First-principles data

## Heusler Ni2ZnGe, (331) face, spin polarisation off
r²SCAN results
work function: 4.57 eV

## Al8C3N4 [R3m]
r²SCAN results
E_f: -0.92 eV atom⁻¹

## hexagonal LaNi3In2 [P6/mmm, hexagonal]
r²SCAN results
average volume per atom: 18.0 Å3/atom

## monoclinic BPS4 [P2_1, monoclinic]
HSE06 results
calculated band-gap energy: 3.46 eV
measured: BPS4 (alloy, Ibam): band gap = 3.3 eV (UV-vis-NIR spectroscopy)